Calculated properties

With revTPSS, we obtain for KBH4 in P42/nmc a lattice parameter a of 4.714 angstrom and a cell parameter along the c axis of 6.619 angstrom. Experiment gives it a = 4.684, c = 6.571 Å (diffraction). Calculations on skutterudite RhSb3 with hybrid DFT (HSE06) yield a lattice parameter a of 9.250 angstrom. When RhSb3 (Im-3) is measured, a = 9.226 Å (skutterudite). Calculations on As1 I1 Se1 in P21/c with revTPSS yield a lattice parameter a of 9.111 angstrom, a unit cell dimension b of 3.990 angstrom, a cell parameter along the c axis of 13.712 angstrom and a lattice angle β of 132.70 degrees. With DFT (PBE), we obtain for rock-salt PbSe in Fm-3m a lattice parameter a of 6.217 angstrom. When it is measured, a = 6.117 Å (NaCl type, 300 K). Calculations on H1 Li1 O1 in P4/nmm with rev-vdW-DF2 yield a lattice parameter a of 3.535 angstrom and a cell parameter along the c axis of 4.330 angstrom. Measurements on it find a = 3.557, c = 4.349 Å (tetragonal). Calculations on D022 TaPd3 in I4/mmm with DFT (PBE) yield a lattice parameter a of 3.927 angstrom and a cell parameter along the c axis of 8.061 angstrom. As measured, it has a = 3.89 Å (TiAl3 type (DO22)). With DFT (PBE), we obtain for Gd1 Ni1 in Cmcm a lattice parameter a of 3.764 angstrom, a unit cell dimension b of 10.371 angstrom and a cell parameter along the c axis of 4.227 angstrom. In the lab, it shows a = 3.764, b = 10.329, c = 4.242 Å (diffraction, on the paper's own axes). With vdW-DF2, we obtain for K4Ge(P2S6)2 in C2/c a lattice parameter a of 12.421 angstrom, a unit cell dimension b of 7.964 angstrom, a cell parameter along the c axis of 23.890 angstrom and a lattice angle β of 99.69 degrees. With revTPSS, we obtain for rutile-type OsO2 a lattice parameter a of 4.475 angstrom and a cell parameter along the c axis of 3.211 angstrom. As measured, OsO2 (P42/mnm) has a = 4.51, c = 3.19 Å (tetragonal). Calculations on Bi2 Ge3 O9 in P63/m with BLYP yield a lattice parameter a of 7.206 angstrom and a cell parameter along the c axis of 10.407 angstrom. When it is measured, a = 7.006, c = 9.786 Å (diffraction). With r²SCAN+rVV10, we obtain for brannerite-type MgV2O6 a lattice parameter a of 9.247 angstrom, a unit cell dimension b of 3.454 angstrom, a cell parameter along the c axis of 6.672 angstrom and a lattice angle β of 113.09 degrees. When it is measured, a = 9.296, b = 3.5, c = 6.741 Å (monoclinic brannerite-type, powder XRD, on the paper's own axes). Calculations on skutterudite RhAs3 with DFT (r2SCAN) yield a lattice parameter a of 8.504 angstrom. Experimentally, it has a = 8.451 Å (skutterudite, 298 K). Calculations on orthorhombic CaTa2O6 with r²SCAN+rVV10 yield a lattice parameter a of 11.059 angstrom, a unit cell dimension b of 7.484 angstrom and a cell parameter along the c axis of 5.338 angstrom. When it is measured, a = 11.068, b = 7.505, c = 5.378 Å (diffraction, on the paper's own axes). Calculations on hexagonal perovskite Ba5Nb4O15 with r²SCAN+rVV10 yield a lattice parameter a of 5.790 angstrom and a cell parameter along the c axis of 11.756 angstrom. In the lab, it shows a = 5.79, c = 11.794 Å (powder XRD). With optB88-vdW, we obtain for B6 Ca10 Ge16 O51 in Pba2 a lattice parameter a of 15.198 angstrom, a unit cell dimension b of 26.517 angstrom and a cell parameter along the c axis of 4.751 angstrom. Calculations on Co1 O6 Ta2 in P42/mnm with r²SCANh yield a lattice parameter a of 4.735 angstrom and a cell parameter along the c axis of 9.129 angstrom. Experiment gives it a = 4.737, c = 9.176 Å (trirutile, 300 K, powder XRD Rietveld refinement). With optB86b-vdW, we obtain for B3 Cd4 Lu1 O10 in Cm a lattice parameter a of 7.939 angstrom, a unit cell dimension b of 15.763 angstrom, a cell parameter along the c axis of 3.447 angstrom and a lattice angle β of 99.47 degrees. Calculations on CsCl-type CsAu in Pm-3m with LAK yield a lattice parameter a of 4.384 angstrom. As measured, it has a = 4.263 Å (X-ray diffraction). Calculations on Cl5 Pb2 Rb1 in P21/c with MS2 yield a lattice parameter a of 8.973 angstrom, a unit cell dimension b of 8.032 angstrom, a cell parameter along the c axis of 12.596 angstrom and a lattice angle β of 90.17 degrees. Calculations on Ce1 Ru2 Si2 in I4/mmm with revPBE+D3 yield a lattice parameter a of 4.140 angstrom and a cell parameter along the c axis of 9.513 angstrom. Measurements on Ce1 Ru2 Si2 (I4/mmm) find a = 4.197, c = 9.797 Å (body-centred tetragonal ThCr2Si2 type, diffraction). Calculations on titanite (CaTiSiO5) in C2/c with r²SCAN0 yield a lattice parameter a of 6.543 angstrom, a unit cell dimension b of 8.651 angstrom, a cell parameter along the c axis of 6.995 angstrom and a lattice angle β of 113.81 degrees. Calculations on P2 Pd3 S8 in P-3m1 with DFT (PBE) yield a lattice parameter a of 7.251 angstrom and a cell parameter along the c axis of 7.621 angstrom. In the lab, P2 Pd3 S8 (P-3m1) shows a = 6.836, c = 7.239 Å (trigonal, single crystal). Calculations on Cu6 La4 Mn1 S10 in P-1 with DFT (PBE) yield a lattice parameter a of 6.632 angstrom, a unit cell dimension b of 7.313 angstrom, a cell parameter along the c axis of 8.843 angstrom, an α of 83.38 degrees, a lattice angle β of 74.32 degrees and a γ of 89.65 degrees. With rev-vdW-DF2, we obtain for KEuGeS4 in P21 a lattice parameter a of 6.663 angstrom, a unit cell dimension b of 6.508 angstrom, a cell parameter along the c axis of 8.640 angstrom and a lattice angle β of 107.89 degrees.